Calculated properties

GaInTe2 (#160) by PBE+D3(BJ) => min. optical phonon freq. at Γ (imag. as negative) 38.22 1/cm
NbLaO4 (#115) by DFT (LDA) => volume 12.2 Å3/atom; vs lab value: NbLaO4 (C2/c): volume = 13.95 Å³/atom (diffraction)
Co4GeTi (P-6m2), at 20 GPa by DFT-PBE => volume 10.8 Å3/atom
Ta2SnMnO8 (#12) by B3LYP => calculated E_gap 3.31 eV
SnGeSe2 (#8) by DFT (LDA) => volume 23.4 Å3/atom
Co2RuNb (#123) by DFT (r2SCAN) (remark: doubtful: it includes the strain energy of another functional's geometry) => ΔEf -0.05 eV per atom
NbSTe (#216) by DFT-PBE => DOS near EF (about ±0.4 eV) 0.693 states/eV per atom
Ge3Si (P-4m2), +2% uniaxial strain along [001] by GFN1-xTB (tight binding) (remark: without LO-TO splitting) => highest-frequency Γ mode without LO–TO splitting 314 1/cm
GaTl2InSe4 (#10), +0.5% biaxial strain parallel to (001) by PET-OMAD-S (machine-learned potential) => volume 25.3 Å3/atom
TaVO4 (#115) by DFT-PBEsol => largest on-site spin moment 1.829 μ_B
Sn3MgO4, isolated sheet by DFT-PBEsol (remark: doubtful) => directional harmonic mean hole mass ⟨1/mh*⟩⁻¹ 8.070 m_0
hcp Ni (P63/mmc) by DFT (LDA) => DOS near EF (about ±0.2 eV) 1.902 states/eV per atom, degree of spin polarisation around EF -81.62 %, largest on-site spin moment 0.607 μ_B; vs lab value: Ni (fcc, Fm-3m): ordered moment = 0.6 μB (for Ni, 0 K, neutron diffraction)
Tl2Ag2SnS4 (Ibam) by MACE-MPA-0 (machine-learned potential) (remark: without LO-TO splitting) => highest-frequency Γ mode without LO–TO splitting 317 1/cm
BaSnF6 (R-3) by revPBE (remark: doubtful: it relaxed to a cell whose proportions differ from the given one's by over 8%) => directional harmonic mean hole mass ⟨1/mh*⟩⁻¹ 6.748 m_0
CuAgS (#63) by GW (G0W0@PBE) (remark: doubtful: the step to a band edge, which was taken from another method's bands, may not hold here) => calculated minimum direct energy gap 0.648 eV; vs lab value: CuAgS (room-temperature orthorhombic (beta), Cmc21): band gap = 0.9 eV (optical diffuse reflectance)
Sc6SSe4Te4, sheet by DFT (r2SCAN) => electron affinity (EA) 4.96 eV